Computed values

When a Cs2KRbS6(010) slab (#8) (film thickness 11.4 Å) is calculated with HSE06@PBE, the electron affinity χ is 2.61 eV.
When N incorporated on the O sublattice (5-fold site) in double perovskite strontium copper tellurate (16.7% N substitution) is calculated with PBEsol+D3 (remark: doubtful: the moment doesn't fit the electron count, so bands are partly filled on this k-mesh), the total spin magnetic moment of the cell is 1.844 μ_B and the highest spin moment of any atom is 0.559 μ_B.
We ran rev-vdW-DF2 on GeGaSbTe4 (#160) (remark: doubtful) and found that its density of states within about 0.2 eV of the Fermi energy is 0.300 states/eV per atom.
When a neutral Si-on-Sn antisite in SnSiS2Se2 (C2) (under +3% of biaxial strain in the (001) plane ({110} on the underlying tetragonal axes), 30-atom cell) is calculated with GGA-PBEsol, the mean radial displacement of the defect's first coordination shell (positive outward) is -0.271 Å and the maximum host-atom displacement is 0.288 Å.
When the (10-10) surface of 4H-SiC (P63mc) (8.0 Å film, hydrogen-capped) is calculated with MACE-MPA-0 (machine-learned potential), the surface energy γ relative to the bulk crystal and gas-phase H2 is -0.376 J/m2.
Experiment gives IrSi (Pnma) a volume of 13.99 Å³/atom (diffraction). When iridium monosilicide (#198) is calculated with r²SCAN, the mean atomic volume is 13.3 Å³ per atom.
Experimentally, bulk NbReSi (Ima2) has a band gap of 0 eV (a metal, no gap). We ran RPBE on a NbReSi(10-10) slab (#189) (film thickness 5.9 Å) and found that its computed energy gap is 0.00 eV.
When a neutral S vacancy in Sn3SSe2 (P-3m1) (24-atom cell) is calculated with LDA, the computed energy gap between occupied and unoccupied states is 0.000 eV.
Measurements on AlSb (F-43m) find a shear modulus of 31.1 GPa (zincblende, isotropic polycrystal average), a Young's modulus of 83 GPa (polycrystal, 298 K), a C11 of 89.4 GPa (300 K), a C12 of 43.41 GPa (zinc blende, 300 K), a C44 of 41.55 GPa (sphalerite, 300 K, ultrasonic wave propagation) and a Poisson's ratio of 0.26 (polycrystal, 298 K). We ran PBE+D3(BJ) on AlSb (F-43m) and found that its polycrystalline shear modulus in the Voigt-Reuss-Hill approximation is 29.26 GPa, its Young's modulus E in the Hill approximation is 74.47 GPa, its elastic constant C11 is 81.21 GPa, its elastic constant C12 is 41.20 GPa, its elastic constant C44 is 37.76 GPa and its Poisson's ratio (Hill) is 0.272.
We ran PW91 on a neutral Br vacancy in K2BrCl (P4/mmm) (32-atom cell) and found that its total spin magnetic moment of the cell is 0.998 μ_B and its highest spin moment of any atom is 0.010 μ_B.
When the (11-20) surface of O3-type NaCrS2 (R-3m) (3.5 Å film) is calculated with BLYP (remark: doubtful: it includes the strain energy of another functional's geometry), the surface energy is 0.36 J/m2.
We ran AM05 on Ta5NbN3 (#8) and found that its density of states within about 0.4 eV of the Fermi energy is 0.369 states/eV per atom.